SrPtAs(11$\bar{2}$0) slab (P$\bar{6}$m2), 8.5 Å film by HSE06 → calculated E$_{gap}$ 0.0 eV [lab value: bulk SrPtAs (P63/mmc): band gap 0 eV (a metal, no gap)]
BeZn$_{3}$SeS$_{3}$ (R3m) by HSE06 → calculated E$_{gap}$ 3.5 eV
NaInSi$_{2}$O$_{6}$ clinopyroxene by r2SCAN+D3(BJ)+SOC → calculated E$_{gap}$ 4.5 eV
ZnIn$_{2}$GeN$_{4}$ (Fmm2) by r2SCAN → calculated E$_{gap}$ 0.8 eV
Sr3Au2Sn (P4/mmm), (101) surface, 7.2 Å film by HSE06 → calculated E$_{gap}$ 0.0 eV
Pb4SnSe3S2 (Cm) by HSE06 → calculated E$_{gap}$ 0.4 eV
K2LiRhH6 (Fm-3m) by r2SCAN → calculated E$_{gap}$ 2.8 eV
CaMnNiP₂ (1 0 0) surface (I4̄m2), 5.7 Å film by HSE06 → calculated E$_{gap}$ 0.0 eV
KGeTe$_{3}$(001) slab (P$\bar{1}$), 13.0 Å film by HSE06 → calculated E$_{gap}$ 0.9 eV
Zr$_{6}$PdTe$_{2}$(10$\bar{1}$0) slab (P$\bar{6}$2m), 6.7 Å film by r2SCAN → calculated E$_{gap}$ 0.0 eV
CuGaSnSiO$_{6}$ (R3) by r2SCAN (remark: doubtful: the gap is so narrow that the bands may be crossed or inverted) → calculated E$_{gap}$ 0.1 eV
MnSn$_{4}$Te$_{5}$(110) slab (I4), 20.7 Å film by HSE06 (remark: not the ground state) → calculated E$_{gap}$ 0.6 eV
Mg$_{3}$Zr$_{4}$(0001) slab (P6$_{3}$/m), 5.0 Å film by r2SCAN+rVV10 → calculated E$_{gap}$ 0.0 eV
HfTaSeTeS2 (Pm) by HSE06 → calculated E$_{gap}$ 0.0 eV
HfTiCu (P4/mmm) by HISS → calculated E$_{gap}$ 0.0 eV
BaRuIrGe2 (I-4m2), (100) surface, 8.5 Å film by TASK (remark: doubtful: the gap is so narrow that the bands may be crossed or inverted) → calculated E$_{gap}$ 0.0 eV
La$_{2}$RhSn$_{4}$(110) slab (Amm2), 4.8 Å film by BEEF-vdW → calculated E$_{gap}$ 0.0 eV
In$_{3}$Ga$_{2}$PAs$_{4}$(010) slab (Cm), 4.2 Å film by r2SCAN → calculated E$_{gap}$ 1.9 eV
arsenopyrite-type FeAsSe(010) slab, 8.7 Å film by HSE06 → calculated E$_{gap}$ 0.3 eV [lab value: bulk FeAsSe (arsenopyrite type, P21/c): band gap 0.6 eV (ceramic, thermal gap, from data at 600-900 K, resistivity versus temperature)]
MnFe$_{4}$PtNi$_{2}$(010) slab (Cm), 4.1 Å film by HSE06 → calculated E$_{gap}$ 0.0 eV
ZrIrGa$_{2}$ (Cmcm) by HSE12s → calculated E$_{gap}$ 0.0 eV
Au$_{2}$Ga$_{2}$Sb (P6$_{3}$/mmc) by HISS+SOC → calculated E$_{gap}$ 0.0 eV
Ga2Al3As3Sb2 (I-4m2) by PBE0 → calculated E$_{gap}$ 2.1 eV
Pt2TeSCl4 (P1) by LDA+SOC → calculated E$_{gap}$ 1.2 eV
SiGe2N4 (P21/m), (010) surface, 7.6 Å film by optB86b-vdW → calculated E$_{gap}$ 1.0 eV
ScZrIn(10$\bar{1}$0) slab (P6$_{3}$/mmc), 17.3 Å film by PBEsol → calculated E$_{gap}$ 0.0 eV
fcc iridium(311) slab (Fm$\bar{3}$m), 6.9 Å film by HSE06 → calculated E$_{gap}$ 0.0 eV [lab value: bulk Ir (fcc, Fm-3m): band gap 0 eV (a metal, no gap)]
Mg$_{4}$Au$_{3}$Ga(110) slab (P4/mmm), 9.3 Å film by HSE06 → calculated E$_{gap}$ 0.0 eV
zincblende scandium nitride (F$\bar{4}$3m) by r2SCAN → calculated E$_{gap}$ 2.8 eV [lab value: ScN (rock salt, Fm-3m): band gap 1.2 eV (ARPES)]
Sc$_{4}$Ru$_{3}$Si, (110)-oriented film, about 9 Å thick (on the ordered crystal's own axes), with Ni for the outermost Ru by HSE03 → calculated E$_{gap}$ 0.0 eV
SiGeC3 (Cm) by PBEsol (remark: doubtful: the gap is so narrow that the bands may be crossed or inverted) → calculated E$_{gap}$ 0.1 eV
ZrPtZnIn, (110)-oriented film, about 9 Å thick, with Cd for the outermost In by HSE06 → calculated E$_{gap}$ 0.0 eV